| Crystal | Symmetry | System | observed | Theory | Remark | Computed E_gap [eV] |
|---|---|---|---|---|---|---|
| monoclinic K2MgSnF6 | C2/m, no. 12 | - | - | HSE06 | - | 4.04 |
| trigonal GaBPSb | P3m1, no. 156 | biaxially strained by -0.8% in the (10-10) plane | - | PBEsol | - | 0.45 |
| ReCl6 | R-3 | at 2 GPa | - | r2SCAN+rVV10 | - | 0.00 |
| tetragonal NaAlH4 | I41/a, no. 88 | - | - | PBEsol+D3(BJ) | - | 4.27 |
| monoclinic PtCuAl5 | Cm, no. 8 | lattice fixed to that of NiCuAl5 | - | PBEsol | - | 0.00 |
| Ga3P2As | Imm2 | +2.4% uniaxial strain along [001] | - | GW (G0W0@PBE) | - | 1.73 |
| high quartz (SiO2) | - | - | SiO2 (phase not stated): band gap 9.0 eV (300 K) | HSE06 | - | 7.51 |
| trigonal ordered In0.25Ga0.75S | P3m1, no. 156 | - | - | PBE+D3(BJ) | - | 1.24 |
| tetragonal Cs2PbSnCl6 | P4/mmm, no. 123 | [110], [001] shear strain component = +3.6% | - | PBEsol | - | 1.01 |
| orthorhombic CdAs | Pbca, no. 61 | biaxially strained by +1.6% in the (001) plane | - | PBEsol | doubtful: the gap is so narrow that the bands may be crossed or inverted | 0.05 |
| monoclinic La2PtAuAl6 | Cm, no. 8 | pressure: 1 GPa | - | PBE | - | 0.00 |
| rhombohedral PbSnBr4 | R-3m, no. 166 | - | - | r2SCAN+rVV10 | - | 2.35 |
| rhombohedral CdSnO3 | R32, no. 155 | biaxially strained by +0.8% in the (11-20) plane | unstrained CdSnO3 (Pnma): optical gap 3.0 eV (at an unstated temperature) | PBEsol | - | 0.41 |
| alpha-LiAlO2 | R-3m | +2.4% uniaxial strain along [1-100] | - | HSE06@PBE | - | 7.65 |
| hexagonal LuLaRu6Si4 | P6/mmm, no. 191 | pressure: 4.5 GPa | - | PBEsol | - | 0.00 |
| cubic Ba2ZrPbO6 | Fm-3m, no. 225 | lattice fixed to that of Ba2ZrTiO6 | - | optB88-vdW | - | 2.95 |
| trigonal AuCrS2 | P-3m1, no. 164 | - | - | PBE | - | 0.00 |
| rhombohedral Al2CS | R3m, no. 160 | - | - | PBEsol | - | 0.77 |
| orthorhombic SnMoO4F2 | Pmmm, no. 47 | pressure: 2 GPa | - | TPSS | - | 0.00 |
| trigonal Tl2As2SnS6 | P-3, no. 147 | uniaxial [0001] strain of +1.5%, laterally clamped | unstrained Tl2As2SnS6 (P-3): optical gap 1.68 eV (at an unstated temperature, by diffuse reflectance) | PBE | - | 1.01 |
| rhombohedral Sc2O3 | R-3c, no. 167 | pressure: 4 GPa | Sc2O3 (Ia-3) at ambient pressure: band gap 5.7 eV | r²SCAN | - | 4.79 |
| trigonal Mo3VS7Se | P3m1, no. 156 | biaxially strained by -1% in the (0001) plane | - | LDA | - | 0.00 |
| trigonal Mo2Nb2S7Se | P3m1, no. 156 | - | - | optB88-vdW | - | 0.00 |
| cubic ZrO2 | - | - | band gap 5.8 eV (cubic fluorite, indirect) | PBE0@PBE | - | 6.12 |